Q: What does HSE06 give for a 2D form of GeS (space group P63mc) (number of layers: 1)?
A: The calculated smallest valence-to-conduction band gap at the same k-point is 3.508 eV.
Measurements on bulk GeS (Pnma) find a smallest direct gap of 1.6 eV (single crystal, room-temperature absorption).

Q: What does HSE03 give for BeCd2ZnS4 (space group R3m)?
A: The calculated smallest valence-to-conduction band gap at the same k-point is 2.415 eV.

Q: What does r2SCAN give for the (001) surface of Pb3SeTe2 (space group P4/nmm) (18.8 Å thick)?
A: The calculated smallest valence-to-conduction band gap at the same k-point is 0.987 eV.

Task: estimate the HSE06 result for the (001) surface of GeSi5 (space group P2/c) (d_slab = 12.3 Å, hydrogen termination).
Answer: calculated smallest valence-to-conduction band gap at the same k-point 1.762 eV

Q: What does HSE06 give for the (100) surface of strontium arsenide Sr2As (space group I4/mmm) (4.8 Å thick) (remark: doubtful: the gap is so narrow that the bands may be crossed or inverted)?
A: The calculated smallest valence-to-conduction band gap at the same k-point is 0.656 eV.

Q: What does HSE06 give for intermetallic Cs5CuBi2 (space group R-3m)?
A: The calculated smallest valence-to-conduction band gap at the same k-point is 1.283 eV and the reciprocal of the direction-averaged inverse hole effective mass is 0.864 m₀.

Q: What does r2SCAN+D3(BJ)-ATM give for the (11-20) surface of Mg2Cd2Se3Te (space group R3m) (4.3 Å thick)?
A: The calculated smallest valence-to-conduction band gap at the same k-point is 2.938 eV.

Task: estimate the HSEsol result for intermetallic Ba3Sn2 (space group P43212).
Answer: calculated smallest valence-to-conduction band gap at the same k-point 0.934 eV